First-principles data

CuP<sub>2</sub> (copper diphosphide) (P2<sub>1</sub>/c), [010] axis strained uniaxially by +2.4%; HSE06+D3(BJ); computed energy gap 1.48 eV; vs expt.: unstrained CuP2 (P21/c): band gap 1.55 eV (optical absorption edge at room temperature)
ZnSiN<sub>2</sub> (zinc silicon nitride) (P3m1); HSE03; computed energy gap 1.63 eV
Ga2AlN3 (Cm), +3% uniaxial strain along [100]; GGA-PBEsol; computed energy gap 2.31 eV; vs expt.: Ga2AlN3 (alloy, P63mc): band gap 4.09 eV (film, photoluminescence peak)
YFe<sub>2</sub>Si<sub>2</sub> (I4/mmm), biaxially strained by +2% in the (001) plane; DFT-LDA; computed energy gap 0.00 eV
Mo<sub>12</sub>Pt<sub>2</sub>AgAl (P2/m); GGA-PBE; computed energy gap 0.00 eV
ordered AlSe<sub>0.5</sub>S<sub>0.5</sub> (P-6m2); HSE06@PBE; computed energy gap 1.99 eV
InGa2P3 (P3m1), -1.2% biaxial strain in the (11-20) plane; GW (G₀W₀@LDA); computed energy gap 1.43 eV
NbP (niobium phosphide) (I4<sub>1</sub>md); PBEsol0; computed energy gap 0.00 eV; vs expt.: band gap 0 eV (a metal, no gap)